Simulation summary

PBEsol gives AlLaO₆ScY (R3) a formation energy of -3.51 eV/atom.

rSCAN gives AuKS₂ (Cmcm) (remark: doubtful: it includes the strain energy of another functional's geometry) a formation energy of -0.65 eV/atom.

rVV10 gives ReS₈WZr₂ (P3m1) a formation energy of -1.00 eV/atom.

SG4 predicts that Nb₂Si₃Zr₂ (C2/m) (remark: doubtful: it includes the strain energy of another functional's geometry) has a formation energy of -0.58 eV/atom.

rSCAN predicts that GeO₃Sn (P2₁/m) (remark: doubtful: it includes the strain energy of another functional's geometry) has a formation energy of -1.51 eV/atom.

r2SCAN predicts that a two-dimensional structure of O₆SW has a formation energy of -1.36 eV/atom.

SevenNet-l3i5 (machine-learned potential) gives Al₃Co₄Nb (I4/mmm) a formation energy of -0.52 eV/atom.

HSE06 gives C15 Co₂Nb (Fd3̄m) a formation energy of 0.41 eV/atom. As measured, Co2Nb (Fd-3m) has a formation enthalpy of -13.7 kcal/mol (298 K).

HSE06 gives Al₃As₂GaNP (Cm) (remark: doubtful: it includes the strain energy of another functional's geometry) a formation energy of -0.63 eV/atom.

r2SCAN gives Al₄Ru₅Ti (P4/mmm) a formation energy of -0.76 eV/atom.

r2SCAN-L gives Co₄Fe₈GaGe₃ (P4̄3m) (remark: doubtful: it includes the strain energy of another functional's geometry) a formation energy of -0.14 eV/atom.

mBEEF predicts that C₁₀H₈N₂O₂S (P1̄) (remark: doubtful: it includes the strain energy of another functional's geometry) has a formation energy of -0.11 eV/atom.

r2SCAN predicts that Pd₃Sn (Fm3̄m) has a formation energy of -0.46 eV/atom.

LDA gives AgPd2Zn (P4/mmm) (started as P4/mmm) a formation energy of -0.36 eV/atom.

BEEF-vdW gives Al₂As₃Ga₂P (F4̄3m) a formation energy of -0.44 eV/atom.

r2SCAN gives CdLi₅ (P6̄2m) a formation energy of -0.13 eV/atom.

RPA@r2SCAN predicts that B₃Ru₂ (P6₃/mmc) has a formation energy of -0.31 eV/atom.

BEEF-vdW gives K3Rb3H4F2 (C2) (remark: doubtful: it includes the strain energy of another functional's geometry) a formation energy of -1.09 eV/atom.

OFR2 predicts that Ag₄Al₃La₂Si (P4̄m2) (remark: doubtful: it includes the strain energy of another functional's geometry) has a formation energy of -0.36 eV/atom.

SCAN+rVV10 predicts that AlCo₂Sn (I4/mmm) (remark: doubtful: it includes the strain energy of another functional's geometry) has a formation energy of -0.24 eV/atom.

MACE-MPA-0 (machine-learned potential) gives Al₄Ir₄Mn₂NiPtTi₄ (I4̄2m) a formation energy of -0.81 eV/atom.

PBEsol gives IrGa (P63/mmc) a formation energy of -0.12 eV/atom. Experiment gives IrGa (Pm-3m) a formation enthalpy of -86.6 kJ/mol, or -0.4488 eV/atom (298 K, direct synthesis calorimetry).

WC gives BaLa₅S₈ (I4̄) (remark: doubtful: it includes the strain energy of another functional's geometry) a formation energy of -2.33 eV/atom.

r2SCAN+rVV10 gives Al₂CoSr (P2₁/m) (remark: doubtful: it includes the strain energy of another functional's geometry) a formation energy of -0.24 eV/atom.